Computed values

Measurements on Sb (R-3m) find a volume of 30.20 Å³/atom (diffraction).
Task: estimate the GGA-PBEsol result for rhombohedral Sb (space group R-3m).
Answer: average volume per atom 30 Å³ per atom

In the lab, unstrained NbAs (I41md) shows a volume of 17.39 Å³/atom (diffraction).
Task: estimate the GGA-PBE result for tetragonal niobium arsenide (space group I4_1md) (ε_biax = -1.2% in the (001) plane).
Answer: average volume per atom 18 Å³ per atom

Task: estimate the GGA-PBE result for Sc5N4P (space group I4/m).
Answer: average DOS within approximately ±0.2 eV of the Fermi level 0.064 states/eV per atom

Task: estimate the PET-OMat-S (machine-learned potential) result for hexagonal HfMoN2 (space group P-6m2).
Answer: formation enthalpy -0.9 eV/atom

Task: estimate the DFT-LDA result for AgIn2Au (space group Cmmm).
Answer: calculated bandgap energy 0.0 eV

Task: estimate the PET-OMAD-S (machine-learned potential) result for trigonal Mg3SeTe2 (space group P3m1).
Answer: lowest zone-centre optic mode frequency (negative when imaginary) 31.02 cm⁻¹

Q: What does PW91 give for normal spinel magnesium aluminate?
A: The calculated bandgap energy is 5.2 eV.

When CdTe (wurtzite, P63mc) is measured, the band gap is 1.53 eV (nanostructure, micro-photoluminescence).
Q: What does HSE06@PBE give for hexagonal cadmium telluride (space group P6_3mc)?
A: The calculated bandgap energy is 1.5 eV.

Q: What does MS2 give for Al2InGaO6 (space group P-6m2) (remark: doubtful: it includes the strain energy of another functional's geometry)?
A: The formation enthalpy is -2.0 eV/atom.

Q: What does r²SCAN give for Bi2RuFeO6 (space group R3)?
A: The net magnetization is 0.5 μ_B/atom.

Q: What does GGA-PBE give for trigonal Mg2CdZnO4 (space group P3m1) (P3m1 configuration, 40% heteroatomic pairs)?
A: The E − E(P3m1 order, 20% unlike pairs) is -0.540 meV per atom.

Task: estimate the PBE+U result for Mn2BiI (space group P3m1).
Answer: calculated bandgap energy 0.2 eV